{"formula": "Cl4MgNa2", "sg": "Pbam, No. 55", "case": "(100) face, 6.9 Å thick film", "xc": "DFT (PBEsol)", "γ_surf [J m⁻²]": 0.3}
{"formula": "B2V3", "sg": "P4/mbm, No. 127", "lab value": "formation enthalpy = -303.76 kJ/mol, or -0.62965 eV/atom (298 K)", "xc": "DFT (PBEsol)", "formation enthalpy [eV/atom]": -0.8}
{"formula": "SSeSn", "sg": "C2/m, No. 12", "case": "2D slab, layer count 3", "xc": "PBEsol+D3", "m_h* (harmonic average over directions) [m_e]": 0.598}
{"formula": "fcc Ir", "lab value": "Ir (Fm-3m): product of resistivity and mean free path = 3.8 10⁻¹⁶ Ω m² (film, 295 K, by Fuchs' model, Fuchs-Sondheimer fit of resistivity against thickness)", "xc": "DFT (PBEsol)", "near-Fermi-level density of states (DOS, window half-width ≈ 0.4 eV) [states/eV per atom]": 0.942, "ħω_p (directional average) [eV]": 10.68, "direction-averaged ρλ [10⁻¹⁶ Ω m²]": 3.680}
{"formula": "As3In6P2Sb", "sg": "Cm, No. 8", "xc": "GFN1-xTB (tight binding)", "bulk modulus B [GPa]": 56}
{"formula": "pyrite-type PdSe2", "case": "(100) face, 12.6 Å thick film", "xc": "PW91", "near-Fermi-level density of states (DOS, window half-width ≈ 0.2 eV) [states/eV per atom]": 0.459}
{"formula": "FeCo2Si6", "sg": "P-3m1", "case": "(10-10) surface, 9.8 Å film", "xc": "DFT (PBE)", "remark": "doubtful", "near-Fermi-level density of states (DOS, window half-width ≈ 0.2 eV) [states/eV per atom]": 0.646}
{"formula": "HfSi2Zr", "sg": "Pmc2_1, No. 26", "case": "(010) face, 5.2 Å thick film", "xc": "DFT (r2SCAN)", "remark": "doubtful: it includes the strain energy of another functional's geometry", "γ_surf [J m⁻²]": 2.4}